W3TiC4 [P-6m2] by r2SCAN meta-GGA (remark: doubtful: two programs disagree under PBEsol) => net magnetic moment 0.07 μB/atom
NiSiO3 [R-3], -0.75% uniaxial strain along [0001] by r2SCAN meta-GGA => net magnetic moment 0.40 μB/atom
FeIrRh3 [Cm] by r2SCAN meta-GGA (remark: not the ground state) => net magnetic moment 0.80 μB/atom
LiFeHf2O6 [R3] by HSE06 hybrid DFT => net magnetic moment 0.50 μB/atom
CoAuNi [I4mm] by SCAN+rVV10 => net magnetic moment 0.88 μB/atom
MgMnPt2 [Pmmm], +1.5% uniaxial strain along [110] by OFR2 => net magnetic moment 0.00 μB/atom
BaSrCrTaO6 [F-43m], at 8 GPa by HSE12 (remark: not the ground state) => net magnetic moment 0.30 μB/atom
Zr3CoNi2Zn3 [P-62m] by BEEF-vdW => net magnetic moment 0.05 μB/atom
Cr3WSb8 [P422] by SCAN => net magnetic moment 0.83 μB/atom
VFe [Pm-3m] by OFR2 => net magnetic moment 0.42 μB/atom; vs measured: saturation moment per atom 0.41 μB (saturation magnetisation)
SrCoF6 [R-3m], +2.25% uniaxial strain along [1-100] by DFT (PBEsol) => net magnetic moment 0.12 μB/atom
MnGa [P2_13] by r2SCAN+rVV10 => net magnetic moment 1.58 μB/atom